Calculated properties

r²SCAN predicts that KOs₂S₆ [No. 227] has a calculated band gap of 0.0 eV.

HSE gives HfSi7C8 [P3m1] a calculated band gap of 1.7 eV.

PBE+D3(BJ) predicts that CdSnPAs [No. 160] has a calculated band gap of 0.0 eV.

DFT-LDA predicts that TiVO₄ [No. 119] (-0.75% biaxial strain in the (001) plane) has a calculated band gap of 0.0 eV.

HSE06@PBE gives Li₂TaNbO₆ [No. 225] (at 2.5 GPa) a calculated band gap of 3.9 eV.

LDA (VWN) predicts that antifluorite Mg₂Sn has a calculated band gap of 0.0 eV. Measurements on Mg2Sn (Fm-3m) find a band gap of 0.35 eV (antifluorite, at 0 K).

GW (G0W0 from PBE) predicts that rock-salt RbCl [No. 225] has a calculated band gap of 7.8 eV. When it is measured, the band gap is 8.2 eV (NaCl type).

HSE gives AgTaO3 [R-3c] (-1.5% uniaxial strain along [0001]) a calculated band gap of 3.2 eV.

GGA-PBE predicts that an ultrathin sheet of CdSiSeTe₂ has a calculated band gap of 0.0 eV.

r²SCAN gives SrFe₂HfO₆ [No. 146] (+3% biaxial strain in the (0001) plane) a calculated band gap of 1.9 eV.

B3LYP gives KF [Fm-3m] (at 4 GPa) a calculated band gap of 9.0 eV. Experiment gives KF (rock-salt, Fm-3m) at ambient pressure a band gap of 11.0 eV (approximate).

r²SCAN predicts that Li₂ScTa [No. 25] (-0.75% uniaxial strain along [100]) has a calculated band gap of 0.0 eV.

GGA-PBEsol gives Hg₂Zn₂SeSTe₂ [No. 156] a calculated band gap of 0.0 eV.

HSE06@PBE gives InAlPAs [R3m] (+3% biaxial strain in the (0001) plane, other dimensions held) a calculated band gap of 1.3 eV.

PBE0 predicts that Al₄SbAs₃ [No. 215] has a calculated band gap of 2.1 eV.

HSE06@PBE gives PbZnS2 [P3m1] (on the lattice of PbZnSe2) a calculated band gap of 1.6 eV.

GW (G0W0 from PBE) gives BeF₂ [No. 180] a calculated band gap of 12.7 eV.

rev-vdW-DF2 predicts that BiMnS3 [C2/m] has a calculated band gap of 0.4 eV.

HSE gives orthorhombic CrVO₄ (-1% uniaxial strain along [001]) a calculated band gap of 3.1 eV. Experiment gives CrVO4 (Cmcm) an optical gap of 2.62 eV (from a Tauc plot for direct transitions, at room temperature, by optical absorption, on a pressed polycrystalline pellet).

HSE predicts that Pb2HfTiO6 [P21/c] has a calculated band gap of 2.5 eV.

GGA-PBE gives K₂Ag₂SeTe [No. 99] (+2% biaxial strain in the (001) plane, other dimensions held) a calculated band gap of 0.6 eV.

HSE06@PBE gives HfGeO4 [I-4m2] a calculated band gap of 4.2 eV.

PBE0@PBE predicts that Ge₃Si₃N₈ [No. 159] (+1% biaxial strain in the (0001) plane) has a calculated band gap of 5.6 eV.

GGA-PBE predicts that YSc₂InN₄ [No. 139] has a calculated band gap of 0.7 eV.